First-principles data

Task: estimate the GFN1-xTB (tight binding) result for SnSiGe2 in P3m1 (+3% biaxial strain in the (0001) plane, other dimensions held) (remark: without LO-TO splitting).
Answer: ω_max(Γ) 281 1/cm

Task: estimate the PBEsol result for B4 MgS ((0001) biaxial strain, ε = -1.6%) (remark: without LO-TO splitting).
Answer: ω_max(Γ) 345 1/cm
As measured, unstrained MgS (Fm-3m) has a highest zone-centre phonon of 240 cm⁻¹ (infrared spectroscopy).